{"compound": "ordered In0.2Al0.8Sb", "space_group": "I-4, #82", "system": "at the lattice parameters of GaAl4Sb5", "method": "r2SCAN", "mean distance to the nearest neighbour [Å]": 2.656, "mean distance from the In site to its 4 nearest neighbours [Å]": 2.791}
{"compound": "gallium(II) sulfide", "space_group": "R3m, #160", "system": "-1.5% (0001) biaxial strain", "method": "r²SCAN+D3(BJ)", "volume [Å³ per atom]": 20.9, "experimental value": "unstrained GaS (P63/mmc): volume 21.57 Å³/atom (diffraction)"}
{"compound": "ordered Sc0.5Al0.5N", "space_group": "I41/amd, #141", "system": "-1.5% (110) biaxial strain", "method": "PBEsol", "calculated smallest direct gap [eV]": 0.769}
{"compound": "In2TiZn", "space_group": "P4/mmm, #123", "method": "PET-OMAD-S (machine-learned potential)", "elastic constant C44 [GPa]": 45.31, "Poisson's ratio (Hill average)": 0.296, "longitudinal speed of sound in a polycrystal [km/s]": 4.313, "transverse speed of sound in a polycrystal [km/s]": 2.321, "elastic Debye temperature [K]": 293.4}
{"compound": "Co2GeIn2", "space_group": "P-3m1, #164", "method": "SevenNet-0 (machine-learned potential)", "volume [Å³ per atom]": 16.3}
{"compound": "Al2Co", "space_group": "P4/mmm", "method": "PBEsol", "formation energy [eV per atom]": -0.43}
{"compound": "Y2HfNbSi2", "space_group": "P-4m2", "method": "r2SCAN", "resistivity times mean free path, ρλ (along c) [10⁻¹⁶ Ω m²]": 48.60}
{"compound": "ordered K2S0.5Te0.5", "space_group": "R-3m, #166", "method": "PET-OMat-S (machine-learned potential)", "remark": "without LO-TO splitting", "highest zone-center phonon frequency [cm⁻¹]": 167}
{"compound": "AlN5Sc2Y2", "space_group": "R3m, #160", "method": "r2SCAN", "calculated smallest direct gap [eV]": 1.411}
{"compound": "CaPPt3", "space_group": "P4mm, #99", "method": "OFR2", "density of states within about 0.2 eV of the Fermi level [states/eV per atom]": 0.477}
{"compound": "MAX-phase niobium gallium carbide", "system": "-1.5% (0001) biaxial strain", "method": "r2SCAN", "lowest optical phonon at the zone centre (negative if imaginary) [cm⁻¹]": 82.79}
{"compound": "CdS3TeZn3", "space_group": "Cm, #8", "method": "revPBE0", "volume [Å³ per atom]": 23.8}